First-principles data

| Formula | Symmetry | System | Method | Remark | Result | experiment |
|---|---|---|---|---|---|---|
| MgCdSe2 | Amm2 | on the lattice of MgCdTe2 | hybrid DFT (HSE06) | - | mean distance to the nearest neighbour 2.684 Å; mean distance from the Se site to its 4 nearest neighbours 2.736 Å | - |
| Mo1 S3 Te1 W1 | - | 2D form, +3.2% equibiaxial in-plane strain | DFT (r2SCAN) | doubtful | ionization potential 5.83 eV | - |
| B1 C1 Mn4 | P4/mbm | - | DFT (r2SCAN) | - | calculated band gap 0.00 eV | - |
| 3R-MoSe2 | R3m | +2% uniaxial strain along [0001] | HSE06+D3 | - | lattice constant a 3.263 Å; lattice constant c 20.02 Å; density 6.853 g/cm³; mean distance to the nearest neighbour 2.507 Å; shortest distance from Se to its first shell of neighbours 2.507 Å; longest distance from Se to its first shell of neighbours 2.507 Å | unstrained MoSe2 (3-layer polytype, R3m): a = 3.292, c = 19.392 Å (powder); unstrained MoSe2 (hexagonal, P63/mmc): density = 6.9 g/cm³ (298 K) |
| Al5 As1 Se4 | Immm | - | DFT (r2SCAN) | - | density 4.453 g/cm³; mean distance to the nearest neighbour 2.655 Å; lattice constant a 3.805 Å; lattice constant b 5.379 Å; lattice constant c 19.16 Å; mean distance from the Al site to its 6 nearest neighbours 2.698 Å | - |
| Au1 Ge1 In1 S2 Se2 | C2 | - | DFT-LDA | doubtful | hole mass (harmonic mean over directions) 1.260 m_e | - |
| VS | I41md | on the lattice of NbS | MACE-MPA-0 (machine-learned potential) | - | elastic constant C44 29.55 GPa; Poisson's ratio (Hill average) 0.072; longitudinal speed of sound in a polycrystal 4.344 km/s; transverse speed of sound in a polycrystal 2.949 km/s; elastic Debye temperature 383.9 K | - |
| purple plague (AuAl<sub>2</sub>) | Fm-3m | - | DFT (r2SCAN) | - | reflectance at 589 nm 53.69 %; refractive index at 589 nm 0.711; extinction coefficient at 589 nm 1.792; refractive index at 193 nm 0.919; extinction coefficient at 193 nm 2.028 | - |